Calculated properties

YF3 (Pm-3m), started as Pm-3m by PET-OMat-S (machine-learned potential) → cell volume per atom 20.9 Å3/atom [experimental value: YF3 (Pnma): volume = 11.95 Å³/atom (diffraction)]
K₄HI₃ (P4/mmm) by DFT (PBEsol) → cell volume per atom 39.8 Å3/atom
hexagonal Na₃P by DFT-LDA → cell volume per atom 21.7 Å3/atom [experimental value: volume = 23.32 Å³/atom (165 K, diffraction)]
SnGeSi2O8 (Immm), -1% uniaxial strain along [100] by r2SCAN meta-GGA → harmonic average of the effective mass of holes over crystal directions 1.340 mₑ, strain energy per atom 1.454 meV atom⁻¹, stress along the uniaxial loading direction (positive for tension) -4.851 GPa